| Formula | Space group | System | expt. | Functional | Remark | Result |
|---|---|---|---|---|---|---|
| orthorhombic Dy<sub>4</sub>GaSbS<sub>9</sub> | Aea2 | - | a = 13.476, b = 13.81, c = 14.011 Å (293 K, diffraction, on the paper's own axes) | RPBE | - | cell parameter a 13.677 angstrom; unit cell dimension b 14.078 angstrom; unit cell dimension c 14.427 angstrom |
| CuCrO2 | R-3m | - | ordered moment 2.8 μB (single crystal, for Cr, 5 K, neutron diffraction) | r2SCAN+D3 | - | local spin moment on Cr 2.39 μB |
| Fe2Ge3 | P-4c2 | - | - | r2SCAN+D3 | - | local spin moment on Fe 1.77 μB |
| rock-salt argentous fluoride | Fm-3m | - | zone-centre TO phonon 5.1 THz (NaCl structure) | SCAN | without LO-TO splitting | top zone-centre optical mode 192 1/cm |
| millerite (nickel sulphide) | R3m | - | NiS (phase not stated): ordered moment 1.7 μB (for Ni, antiferromagnetic phase, absolute moment) | r2SCAN meta-GGA | - | local spin moment on Ni 0.64 μB |
| γ'-molybdenum monocarbide | P6<sub>3</sub>/mmc | - | MoC (hexagonal): Poisson's ratio 0.204 | LAK | - | isotropic modulus of rigidity 134 GPa; Young's modulus of a randomly oriented polycrystal 354 GPa; Poisson's ratio of a randomly oriented polycrystal 0.322; elastic stiffness c11 522 GPa; elastic stiffness c12 157 GPa; elastic stiffness c13 289 GPa |
| beta-gallium sesquiselenide | - | - | Ga2Se3 (phase not stated): cohesive energy 3.37 eV per atom (heats of formation) | r2SCAN meta-GGA | - | atomisation energy per atom 3.36 eV/atom |
| tetragonal Sr<sub>2</sub>CuO<sub>2</sub>Br<sub>2</sub> | I4/mmm | - | - | r2SCAN+rVV10 | in its own antiferromagnetic order | magnetic moment per atom 0.0 μB/atom |
| 2H-molybdenum(IV) selenide | - | - | C11 191 GPa (single crystal, micro-Brillouin light scattering), C12 49 GPa (single crystal, micro-Brillouin light scattering) | PBE+U | - | isotropic modulus of rigidity 14.1 GPa; Young's modulus of a randomly oriented polycrystal 34.4 GPa; Poisson's ratio of a randomly oriented polycrystal 0.224; elastic stiffness c11 139 GPa; elastic stiffness c12 37.3 GPa; elastic stiffness c13 0.9 GPa |
| chalcanthite (CuSO<sub>4</sub>·5H<sub>2</sub>O) | - | - | - | rev-vdW-DF2 | - | magnetic moment per atom 0.0 μB/atom |
| Na2In2GeS6 | Cc | - | - | DFT (PBE) | - | ΔE<sub>f</sub> -0.8 eV/atom |
| thenardite (disodium sulfate) | Fddd | - | - | HSE06+D3 | - | theoretical bandgap energy 7.3 eV |
| A15 triniobium germanide | - | - | - | r2SCAN meta-GGA | - | atomisation energy per atom 6.13 eV/atom |
| monoclinic manganese thiophosphate | C2/m | - | - | LAK | - | ΔE<sub>f</sub> -0.7 eV/atom |
| cubic Laves phase ZrFe<sub>2</sub> | - | - | - | DFT-LDA | - | elastic stiffness c33 276 GPa; elastic stiffness c44 87.9 GPa; elastic stiffness c66 87.9 GPa |
| orthorhombic HgCdSBr | Cmmm | - | - | r2SCAN+D4 | - | ΔE<sub>f</sub> -0.4 eV/atom |
| portlandite calcium dihydroxide | - | - | - | DFT (PBE) | - | theoretical bandgap energy 4.1 eV |
| hexagonal Yb<sub>2</sub>Ni<sub>12</sub>P<sub>7</sub> | P-6 | - | - | r2SCANh | - | magnetic moment per atom 0.1 μB/atom |
| rhombohedral thallium bismuth ditelluride | R-3m | - | a = 4.527 Å (X-ray diffraction) | HSEsol | - | cell parameter a 4.487 angstrom; unit cell dimension c 23.320 angstrom |
| cubic Laves phase HoRh<sub>2</sub> | - | - | a = 7.425 Å (diffraction) | PBE0 | - | cell parameter a 7.442 angstrom |
| monoclinic iodine(I) chloride | P2<sub>1</sub>/c | - | volume 35.72 Å³/atom (diffraction) | r2SCAN+rVV10 | - | average volume per atom 33 Å³ per atom |
| CdI2-type zirconium(IV) selenide | - | using the r2SCAN-rVV10 relaxed structure | band gap 1.1 eV (1T) | PBE0 | - | theoretical bandgap energy 1.6 eV |
| greenockite (cadmium monosulfide) | - | using the r2SCAN-rVV10 relaxed structure | band gap 2.4 eV (295 K) | QSGW | - | theoretical minimum vertical gap between the valence and conduction bands 3.07 eV |
| hauerite (manganese disulphide) | - | - | ordered moment 5 μB (pyrite, for Mn) | r2SCAN0 | - | local spin moment on Mn 4.49 μB |
| chalcopyrite silver aluminium diselenide | - | based on the r2SCAN crystal structure | band gap 2.55 eV (chalcopyrite) | PBE0 | - | theoretical minimum vertical gap between the valence and conduction bands 2.95 eV |
| pyrite-type zinc disulfide | - | - | - | vdW-DF2 | - | average volume per atom 20 Å³ per atom |
| B2 ZrCo | Pm-3m | - | a = 3.196 Å (X-ray diffraction) | PBE0 | - | cell parameter a 3.243 angstrom |
| rhombohedral dipotassium magnesium dicarbonate | R-3m | - | - | DFT (PBEsol) | - | average volume per atom 12 Å³ per atom |
| grossite monocalcium dialuminate | - | - | - | r2SCAN+rVV10 | - | theoretical bandgap energy 4.7 eV |
| vacancy-ordered double perovskite cesium hexabromostannate(IV) | - | - | - | r2SCANh | - | theoretical bandgap energy 2.5 eV |
| wolframite nickel tungsten oxide | - | - | formation enthalpy -1130 kJ/mol (298 K, Kubaschewski's thermochemical tables) | revTPSS | - | ΔE<sub>f</sub> -1.6 eV/atom |
| α-trimagnesium dibismuthide | P-3m1 | - | formation enthalpy -155 kJ/mol (La2O3 type (D5_2), 298 K) | HSE06 hybrid DFT | - | ΔE<sub>f</sub> -0.3 eV/atom |